Simulation summary

| formula | space group | case | theory | remark | computed band gap [eV] | experimental value |
|---|---|---|---|---|---|---|
| B2V3(100) surface | P4/mbm, no. 127 | 11.4 Å film | DFT-PBEsol | - | 0.00 | bulk B2V3 (P4/mbm): band gap = 0 eV (metallic, no gap) |
| AsCrRh(10-10) surface | P-62m, no. 189 | 16.6 Å film | PBEsol+DMFT | not the ground state | 0.00 | bulk AsCrRh (P-62m): band gap = 0 eV (a metal, no gap) |
| VCo2Ga3 | P4/mmm | (110) surface, 7.9 Å film | SOGGA | - | 0.00 | - |
| ScPtSn | F-43m | (110) surface, 6.7 Å film | DFT-r2SCAN | - | 0.00 | - |
| Cl6MnSnTl2 | R-3, no. 148 | - | DFT-r2SCAN | not the ground state | 1.98 | - |
| LuTaN2O | Fmmm | - | DFT-HSE06 | - | 1.75 | - |
| Cu2O3Sr | Pmmn, no. 59 | - | DFT-HSE06 | - | 0.00 | - |
| C4Mo2SiZr | P3m1, no. 156 | - | HISS+SOC | - | 0.00 | - |
| SrNiSiN | P4/nmm | (100) surface, 5.6 Å film | DFT-HSE06 | - | 0.00 | - |
| La2O2Pd(100) surface | I4/mmm, no. 139 | 7.9 Å film | DFT (LDA) | - | 0.39 | - |
| GdPdSb2(100) surface | P4/nmm, no. 129 | 8.8 Å film | DFT-HSE06 | - | 0.00 | - |
| Br4Cl2Rb2Te(101) surface | I4/m, no. 87 | 6.1 Å film | HSEsol+SOC | - | 2.88 | - |
| FeNi3Pt3 | Cm, no. 8 | - | DFT-PBEsol | - | 0.00 | - |
| Cr2O6Y | P-31m, no. 162 | - | DFT-HSE06 | - | 0.00 | - |
| Mn5Nb4V(110) surface | P4/mmm, no. 123 | 8.5 Å film | DFT-r2SCAN | doubtful | 0.00 | - |
| Al2Ga2N3P(11-20) surface | R3m, no. 160 | 4.9 Å film | DFT-HSE06 | - | 1.71 | - |
| InSb2Se | R3m, no. 160 | two-dimensional structure, 2 layers | HSEsol | - | 0.00 | - |
| In8Se | I4/mmm, no. 139 | - | DFT-HSE06 | - | 0.00 | - |
| Co2Ge2ScZn | P-3m1, no. 164 | - | DFT-HSE06 | - | 0.00 | - |
| Pd2Sc3Zr | P4/mmm, no. 123 | - | v2-sregTM | - | 0.00 | - |
| NbWS2Te2 | Cm | sheet, 2 layers | HSEsol | - | 0.00 | - |
| TiTa2Mo | Immm | (010) surface, 4.6 Å film | DFT-HSE06 | - | 0.00 | - |
| MnAl | - | (100) film, about 8 Å thick (on the ordered crystal's own axes), with In for the outermost Al | optB86b-vdW+SOC | - | 0.00 | - |
| GaNbPd(110) surface | I4mm, no. 107 | 8.2 Å film | TM | - | 0.00 | - |